We ran DFT (r2SCAN) on Zr9Mo4B (P63/mmc) (remark: metallic, and in good metals electrons carry most of the heat) and found that its bulk over shear modulus is 2.85, its longitudinal sound speed is 5.23 km/s, its transverse sound speed is 2.56 km/s, its mean sound speed is 2.87 km/s, its Debye temperature is 316 K and its minimum lattice thermal conductivity is 0.79 W/(m K). When CaCuGaGe2 (I-4m2) is calculated with DFT (r2SCAN), the plasma frequency is 3.48 eV, the rms Fermi velocity is 6.01 ×10⁵ m/s, the resistivity times mean free path is 26.8 ×10⁻¹⁶ Ω m², the lowest plasma frequency is 3.05 eV, the highest plasma frequency is 3.67 eV and the resistivity times mean free path along best axis is 24.5 ×10⁻¹⁶ Ω m². When Tl2SrVCl6 (R-3) is calculated with r2SCAN+U+rVV10, the field gradient Vzz (V) is 0.103 ×10²¹ V/m², the field gradient's asymmetry (V) is 0.01, the quadrupole coupling size (V) is 0.129 MHz, the highest NQR line (V) is 0.028 MHz, the field gradient Vzz (Cl) is 5.17 ×10²¹ V/m² and the field gradient's asymmetry (Cl) is 0.10. When CsCuMn2Cl8 (P-3) is calculated with r2SCAN+U+rVV10, the electron mass (in the ab plane) is 2.6 m_e and the electron mass (along c) is 2.4 m_e. When (NH4)3KCu2Cl8·4H2O (P-4) is calculated with r2SCAN+rVV10, the electron mass (in the ab plane) is 33 m_e and the electron mass (along c) is 46 m_e. We ran DFT (r2SCAN) on CaAu2In (P63/mmc) and found that its field gradient Vzz (Ca) is -0.91 ×10²¹ V/m², its field gradient's asymmetry (Ca) is 0.00, its quadrupole coupling size (Ca) is 0.899 MHz, its highest NQR line (Ca) is 0.193 MHz, its field gradient Vzz (In) is 17.9 ×10²¹ V/m² and its field gradient's asymmetry (In) is 0.00. When CaLaAgTeSe2 (Cmcm) is calculated with r2SCAN+rVV10, the elastic constant (C11) is 97.1 GPa, the elastic constant (C12) is 26.6 GPa, the elastic constant (C13) is 15.1 GPa, the elastic constant (C22) is 58.4 GPa, the elastic constant (C23) is 25.2 GPa and the elastic constant (C33) is 70.0 GPa. When (NH4)2Mg3(HPO4)4·8H2O (P-1) is calculated with r2SCAN+rVV10, the volume is 8 Å³ per atom. Experimentally, it has a volume of 8.54 Å³/atom (diffraction).